Simulation summary

- La4O4Se3 (space group Amm2), (010)-plane biaxial strain: -1.6%: PET-MAD-S 1.6 (machine-learned potential) volume 20.5 Å³/atom; vs experiment: unstrained La4O4Se3 (Amm2): volume 21.19 Å³/atom (diffraction)
- AgGaSe2 (space group Pmn21): r²SCAN density 5.517 g/cm³, mean distance to the nearest neighbour 2.422 Å, lattice constant a 4.090 Å, lattice constant b 8.391 Å, lattice constant c 5.886 Å, shortest distance from Ag to another atom 2.607 Å; vs experiment: AgGaSe2 (I-42d): density 5.71 g/cm³ (single crystal)
- Bi4CdMgSn2 (space group I-4): LDA formation energy 0.05 eV/atom
- CN2Ti6Zr3 (space group C2/m), +2.4% biaxial strain parallel to (001), zero out-of-plane strain: TM density of states within about 0.4 eV of the Fermi level 0.734 states/eV per atom, energy relative to the unstrained cell 17.14 meV/atom, mean in-plane stress, positive in tension 7.458 GPa
- Bi2ZrO5 (space group Cmc21), on the lattice of Bi2TiO5: r²SCAN computed band gap 2.99 eV
- Zn2PN3 (space group Cmc21): PBEsol mean electronic relative permittivity 5.462, long-wavelength refractive index (mean over directions) 2.337
- FeIrLaSi2 (space group I-4m2): MACE-MPA-0 (machine-learned potential) volume 17.1 Å³/atom
- AgMg2RbSb2 (space group P4mm): r²SCAN volume 31.6 Å³/atom
- WTiO4 (space group Imm2): PBEsol+DMFT largest lasting moment of a d shell in the paramagnet 0.055 μB, largest instantaneous moment of a d shell 1.282 μB, mass enhancement of the quasiparticles 1.048
- Ni3Rh2 (space group I4/mmm): PBEsol elastic constant C13 205.0 GPa, elastic constant C33 258.2 GPa, elastic constant C44 164.6 GPa, largest spin moment on one atom 0.449 μB, Poisson's ratio (Hill average) 0.310, longitudinal speed of sound in a polycrystal 5.916 km/s
- CuPt3Y2 (space group R-3m), lattice fixed to that of Y2Ru3Cu: LDA density of states within about 0.2 eV of the Fermi level 0.537 states/eV per atom
- AuBa2FO2 (space group R-3m), lattice fixed to that of Ba2AgO2F: GW (G0W0 from r²SCAN) computed smallest direct gap 3.877 eV
- ordered GaAs0.625Sb0.375 (space group R3m): r²SCAN volume 25.0 Å³/atom
- BiLi2SbSe4 (space group P2/m), lattice fixed to that of Li2BiSbS4: r²SCAN+D3(BJ) (remark: doubtful) mean electronic relative permittivity 12.99, long-wavelength refractive index (mean over directions) 3.604
- Zn2CdHgS3Se (space group Pm), -1.2% biaxial strain in the (001) plane: HSE06 computed band gap 1.53 eV
- MoO8WZr (space group P3m1): MS-B86bl (remark: doubtful: it includes the strain energy of another functional's geometry) formation energy -2.30 eV/atom
- Al2BGaN4 (space group I-4), (001)-plane biaxial strain: -2%: HSE06 computed smallest direct gap 4.461 eV
- As2S2Se (space group R-3m): PET-MAD-S 1.6+D3(BJ) (machine-learned potential) (remark: without LO-TO splitting) highest zone-center phonon frequency 321 cm-1
- F4INO (space group I4cm), at a pressure of 3 GPa: HSE06+D3 computed band gap 2.24 eV
- KSrAs (space group F-43m), on the lattice of KSrP: HSE06 computed band gap 1.86 eV
- TaNi2Cu (space group I-4m2): PBEsol (remark: doubtful) Drude plasma energy (along c) 1.894 eV
- Heusler Co2SiTi: PBEsol density of states within about 0.2 eV of the Fermi level 0.454 states/eV per atom, mean Fermi velocity 2.445 10⁵ m/s, spin polarisation near the Fermi level 18.16 %, largest spin moment on one atom 0.989 μB
- Ca2Pd (space group I4/mmm): r²SCAN resistivity from phonons at 300 K (in the basal plane) 10.11 μΩ cm, resistivity from phonons at 300 K (along c) 7.512 μΩ cm, electron-phonon coupling constant λ 0.136, electrons' mean free path at 300 K 22.62 nm
- Au2BaSn2 (space group P21/m): PBEsol bulk modulus 70 GPa